Calculations on a neutral Fe-on-Pt antisite defect in FeCo2PtN (iron cobalt platinum nitride) in P4/mmm (30-atom cell) with PBEsol+DMFT yield a largest long-lived d-shell local moment in the paramagnetic state of 2.807 μB and a largest unscreened (instantaneous) d-shell local moment of 2.949 μB.

With vdW-DF2, we obtain for NbVMn2 intermetallic in P4/mmm a computed bandgap energy of 0.0 eV.

Calculations on CsRb2CrF6 (cesium rubidium chromium fluoride) in Fm-3m with DFT (r2SCAN) (remark: doubtful: the cell and its end members may not have kept one structure) yield a mixing enthalpy with respect to Fm-3m Rb3CrF6 and Fm-3m Cs3CrF6 of 50.39 meV atom⁻¹.

Calculations on substitutional Zr on the Li site in ferroelectric LiNbO3 in R3c (1 in 8) with hybrid DFT (HSE06) yield a computed E_LUMO − E_HOMO of 0.000 eV.

With hybrid DFT (HSE06), we obtain for the (10-10) facet of BaPdO3 (barium palladium oxide) in P63mc (19.6 Å film) an electron affinity χ of 1.7 eV.

Calculations on a neutral Ge vacancy in V6WGe in Pm-3 (32-atom cell, from the pure elements) with optPBE-vdW (remark: doubtful: it includes the strain energy of another functional's geometry) yield a ΔE_f of 4.4 eV.

With N12, we obtain for Bi3SbSe6 (010) in P21/m (6.1 Å film) (remark: doubtful: the cells may differ in a second way, such as a distortion that only some of them made, so their differences needn't come from the stated change) an electron affinity χ of 3.8 eV.

With r2SCAN+rVV10, we obtain for As substituting for P (next to 6 Cr and 3 Nb) in NbCrP in P31m (1 in 9) a substitution energy of 1.2 eV.

With DFT (r2SCAN), we obtain for the (010) surface of Cd4HgSeTe4 in Cm (6.8 Å film) a computed lowest direct band-gap energy E_dir of 1.623 eV.

With rev-vdW-DF2, we obtain for a sheet of Sb2SSe2 in R-3m (2 layers) a computed lowest direct band-gap energy E_dir of 0.369 eV. In experiments on Sb2SSe2 (alloy, Pnma), the band gap is 1.25 eV (nanostructure, optical absorption).

With hybrid DFT (HSE06), we obtain for Ta2Ni3Al intermetallic in P63/mmc a computed bandgap energy of 0.0 eV.

Calculations on Ca4Ag4Bi3Sb (calcium silver bismuth antimonide) in Pm with SevenNet-l3i5 (machine-learned potential) yield a largest normal-mode wavenumber at the simulation cell's Brillouin-zone center of 150.4 cm⁻¹ and a mixing enthalpy with respect to Pnma CaAgSb and Pnma CaAgBi of 0.893 meV atom⁻¹.

Calculations on In substituting for Si in SiBiSe3 in R-3 (1 in 6) with HSE06+D3(BJ) yield a computed largest E_g near the Fermi energy of 0.663 eV and a computed E_LUMO − E_HOMO of 0.000 eV.

Calculations on a 2D slab of YHBrI in P-3m1 (1 layer) with r2SCAN+rVV10 yield an average electron effective mass of 2.39 m₀.

With mBEEF, we obtain for GaAl4N2P3 (100) in I-4m2 (7.2 Å film) an electron affinity χ of 4.1 eV.

Calculations on substitutional Bi on the Ti site (site 2 of 3) in Ti10Ga6N (titanium gallium nitride) in P-31m (1 in 20) with hybrid DFT (HSE06) (remark: doubtful: it includes the strain energy of another functional's geometry) yield a substitution energy of 1.9 eV.

Calculations on Ga2NP in P1 with LMBJ yield an orientationally averaged effective hole mass (harmonic average) of 0.506 m₀.

With hybrid DFT (HSE06), we obtain for the neutral O vacancy (site 3 of 5) in AgBiW2O8 (silver bismuth tungsten oxide) in C2/m (24-atom cell, from the pure elements) (remark: doubtful: it includes the strain energy of another functional's geometry) a ΔE_f of 4.4 eV.

With WC, we obtain for the (010) surface of InAlPAs in Cm (4.1 Å film) an electron affinity χ of 3.6 eV.

With HISS, we obtain for Ag2Te2Se (100) in C2/m (13.8 Å film) (remark: doubtful: it includes the strain energy of another functional's geometry) an E_surf of 0.2 J m-2.

With DFT (r2SCAN), we obtain for Ca2Pt7ZnP3 (calcium platinum zinc phosphide) in I-4m2 a N(E) within ~0.4 eV of E_F of 0.306 states/eV per atom.

Calculations on the (010) surface of ZrTiO4 in P2/c (5.1 Å film) with DFT-PBEsol yield an average nearest-neighbor distance ⟨d_NN⟩ of 1.882 angstrom, a film thickness (nucleus to nucleus) of 4.335 angstrom and a shortest interatomic distance of 1.803 angstrom.

With hybrid DFT (HSE06), we obtain for the (100) facet of GaAl2N3 (gallium aluminum nitride) in C2/m (12.3 Å film) an average nearest-neighbor distance ⟨d_NN⟩ of 2.020 angstrom, a film thickness (nucleus to nucleus) of 10.25 angstrom and a shortest interatomic distance of 1.977 angstrom.

With DFT-PBEsol, we obtain for Nb substituting for W in W3Ru in Pm-3n (1 in 24) a N(E) within ~0.4 eV of E_F of 0.938 states/eV per atom.